MS2 predicts that Al₄As₃Sb (I-42m) has a harmonic mean of the directional hole effective masses of 0.268 m₀.
PBEsol predicts that InPd₂Sb (P-6m2) has a density of states within about 0.2 eV of the Fermi energy of 0.488 states/eV per atom, an average v_F of 7.319 10⁵ m/s, a Hill-averaged shear modulus G_H of 29.80 GPa, a VRH Young's modulus of 82.58 GPa, an elastic stiffness c11 of 140.5 GPa and an elastic stiffness c12 of 118.0 GPa.
PBE predicts that LiAg₃Br₄ (Pm-3m) (remark: doubtful: it includes the strain energy of another functional's geometry) has an excess enthalpy over a mechanical mixture of Fm-3m AgBr and Fm-3m LiBr of 9.109 meV/atom.
PBEsol gives NiAs-type PtSn (P63/mmc) a density of states within about 0.2 eV of the Fermi energy of 0.366 states/eV per atom, an average v_F of 9.674 10⁵ m/s, a Hill-averaged shear modulus G_H of 47.68 GPa, a VRH Young's modulus of 129.1 GPa, an elastic stiffness c11 of 186.5 GPa and an elastic stiffness c12 of 136.3 GPa.
PET-OMAD-S (machine-learned potential) gives BaAlSiH (P3m1) a B_0 of 49 GPa.
PET-OMAD-S (machine-learned potential) predicts that Be₄Te₃S (P-43m) has an excess enthalpy over a mechanical mixture of F-43m BeTe and F-43m BeS of 68.64 meV/atom.
PBEsol gives ZB GaAs (ε_[110] = -1.2%, uniaxial) an energy difference ΔE with respect to the unstrained lattice of 1.161 meV/atom and an axial stress under uniaxial loading (tensile positive) of -1.355 GPa.
HSE06@PBE gives PtS (P4₂/mmc) (biaxially strained by -4.5% in the (001) plane, cell otherwise fixed) a calculated energy band gap of 1.40 eV. Measurements on unstrained PtS (P42/mmc) find a band gap of 1.4 eV (powder, diffuse reflectance).
HSE06@PBE predicts that SnO₂ (P-3m1) has a calculated energy band gap of 3.36 eV. In experiments on SnO2 (P42/mnm), the band gap is 3.6 eV (n-type).
PBEsol gives ThCr2Si2-type SrCo₂Si₂ (I4/mmm) a volumetric mass density of 5.456 g/cm^3, a mean nearest-neighbour distance of 2.427 Å, a cell length a of 3.899 Å, a lattice parameter c of 10.48 Å and an average nearest-neighbor distance at the 16-coordinate Sr site of 3.201 Å. In experiments on it, a = 3.974 Å (powder X-ray diffraction).
PET-OMAD-S (machine-learned potential) predicts that hexagonal La₂O₃ (at 4 gigapascals) (remark: doubtful: it relaxed to a cell whose proportions differ from the given one's by over 8%) has a Hill-averaged shear modulus G_H of 102.5 GPa, a VRH Young's modulus of 256.9 GPa, an elastic stiffness c11 of 438.2 GPa, an elastic stiffness c12 of 90.95 GPa, an elastic stiffness c13 of 95.73 GPa and an elastic stiffness c33 of 209.8 GPa.
PBE predicts that AlB2-type NbB₂ has a density of states within about 0.2 eV of the Fermi energy of 0.348 states/eV per atom, an average v_F of 7.993 10⁵ m/s, a free-carrier plasma energy averaged over all directions of 8.261 eV, an in-plane Drude plasma frequency of 8.151 eV, an unscreened plasma frequency along c of 8.477 eV and a directionally averaged resistivity–mean free path product of 6.171 10⁻¹⁶ Ω m².